Calculated properties

compound, symmetry, case, method, remark, result, experiment
post-perovskite CaIrO3, -, -, PBEsol, -, maximum first-shell bond length around oxygen 2.034 angstrom, -
21R-SiC, R3m, -0.8% biaxial strain parallel to (10-10), MEAM (force field), -, average volume per atom 10.2 Å^3/atom, unstrained SiC (P3m1): volume 10.33 Å³/atom (diffraction)
FeSi-type RuSi, P213, "+1.5% biaxial strain in the (110) plane, other dimensions held", MACE-MPA-0 (machine-learned potential), -, E(ε) − E(0) 7.944 meV per atom; mean in-plane stress σ∥ (positive = tensile) 5.968 GPa, -
TiSSe, -, "freestanding sheet, +1.5% in-plane uniaxial strain perpendicular to the shortest lattice vector", PBEsol, -, average nearest-neighbour interatomic distance 2.440 angstrom; distance between the outermost atomic planes 2.951 angstrom; minimum first-shell distance around Se 2.550 angstrom; maximum first-shell bond length around selenium 2.565 angstrom; resulting in-plane strain in the transverse direction -0.316 %, -
ScSb3SeTe5, Cm, -, PBE+D3(BJ), doubtful, effective mass of electrons 0.32 m_0, -
YIn2AlO6, R3, "+1.6% strain along the [0001] axis, no transverse cell relaxation", r2SCAN, -, "mh* (harmonic average over directions) 2.275 m_0; E(ε) − E(0) 2.129 meV per atom; uniaxial stress (+ tensile, − compressive) 3.986 GPa", -
GeSiC2, P3m1, "(11-20) biaxial strain, ε∥ = +3.6%, ε⊥ = 0", GFN1-xTB (tight binding), -, E(ε) − E(0) 40.67 meV per atom; mean in-plane stress σ∥ (positive = tensile) 14.16 GPa, -
MgGeO3, R32, -1.6% biaxial strain parallel to (11-20), PBE, -, E(ε) − E(0) 5.907 meV per atom; mean in-plane stress σ∥ (positive = tensile) -5.741 GPa, -
Ga4SeS3, P3m1, "(0001) biaxial strain, ε∥ = +1.6%, ε⊥ = 0", PBE+D3(BJ), -, mh* (harmonic average over directions) 0.331 m_0; E(ε) − E(0) 4.094 meV per atom; mean in-plane stress σ∥ (positive = tensile) 1.978 GPa, -
In3Sn, Cmmm, +1.5% biaxial strain in the (010) plane, PET-OMAD-S (machine-learned potential), doubtful: it relaxed to a cell whose proportions differ from the given one's by over 8%, E(ε) − E(0) 0.227 meV per atom; mean in-plane stress σ∥ (positive = tensile) 0.097 GPa, -
WTiSi2, Pmc21, -, MACE-MPA-0 (machine-learned potential), doubtful: it relaxed to a cell whose proportions differ from the given one's by over 8%, lowest ω_opt(Γ) (< 0 if imaginary) 83.70 1/cm, -
In2Ga2As3Sb, Pm, -, PBEsol+D3(BJ), -, average volume per atom 25.9 Å^3/atom, -